Calculated properties

At the DFT (PBEsol) level, a (110)-oriented Pt₃Cu surface (space group P4/mmm, tetragonal) (9.7-Å-thick slab) shows a D(E) averaged from about 0.2 eV below to about 0.2 eV above EF of 1.385 states/eV per atom.
According to hybrid DFT (HSE06), K2CdCl2Br2 (space group I4/mmm) has a volume of 32.5 Å^3/atom.
At the DFT (r2SCAN) level, Ti4NbW3Cu4 (space group I4mm) shows a K0 of 181 GPa.
Experimentally, HgS (F-43m) has a volume of 25.05 Å³/atom (diffraction). At the rev-vdW-DF2 level, mercuric sulfide (HgS) (space group Pnma, orthorhombic) shows a volume of 24.8 Å^3/atom.
At the DFT (PBEsol) level, the neutral magnesium vacancy (V_Mg) in MgZrPdZn (space group F-43m, cubic) (relative to the pure elements, supercell of 32 atoms) shows an E_f of 2.55 eV.
At the DFT (r2SCAN) level, a (001)-oriented MgHf₄N₅ surface (space group I4/m, tetragonal) (8.9-Å-thick slab) shows an E_surf of 1.60 J/m^2.
According to DFT (r2SCAN), ordered CuInTe₀.₇₅Se₀.₂₅S (space group P1, triclinic) has a K0 of 59 GPa.
According to HISS, a neutral Sc vacancy (site 3 of 6) in YSc6GaN8 (space group Pmm2) (32-atom cell) (remark: doubtful) has a total magnetization of the cell of 3 μB.
At the PBE0 level, substitutional cobalt on the aluminum site (Co_Al) (4-fold site) in ordered MgIn₀.₅Al₁.₅O₄ (space group C2/m, monoclinic) (1-in-6 replacement) shows a theoretical electronic gap between occupied and empty levels of 3.599 eV, a total magnetization of the cell of 4 μB and a maximum local spin moment of 3.108 μB.
According to DFT (r2SCAN), the neutral antimony vacancy (V_Sb) (site 1 of 8) in ordered In₀.₃₇₅Ga₀.₁₂₅Al₀.₅Sb (space group Pm, monoclinic) (calculated in a cell of 32 atoms) has a mean radial shift ⟨Δr⟩ of the defect's first neighbours (negative if inward) of -0.274 angstrom and a displacement d_max of the most displaced host atom of 0.680 angstrom.
According to hybrid DFT (HSE06), Hf₂RuPdBi₂ (space group I-42d, tetragonal) has a theoretical minimum direct energy gap of 0.714 eV and a harmonic average of the effective mass of holes over crystal directions of 0.303 m₀.
According to N12, Sr₄MnRe₃Si₄ (space group I-42m, tetragonal) (remark: not the ground state) has a volume of 22.6 Å^3/atom.
At the r2SCAN+D3(BJ)-ATM level, a neutral Cu vacancy in Pd2CuSn (space group P4/mmm) (32-atom cell) shows a D(E) averaged from about 0.4 eV below to about 0.4 eV above EF of 0.356 states/eV per atom.
At the r2SCAN+D3(BJ) level, the (001) surface of ScAgTe2 (space group P-421m) (13.7 Å film) shows an EA of 4.19 eV.
According to LAK, the neutral silver vacancy (V_Ag) in AgCu₄Sn (space group F-43m, cubic) (calculated in a cell of 24 atoms) has a D(E) averaged from about 0.4 eV below to about 0.4 eV above EF of 0.392 states/eV per atom.
At the mBEEF level, PuNiGa (space group P31m, trigonal) (remark: not the ground state) shows a D(E) averaged from about 0.4 eV below to about 0.4 eV above EF of 2.114 states/eV per atom, a degree of spin polarisation around EF of 74.57 % and a maximum local spin moment of 5.296 μB.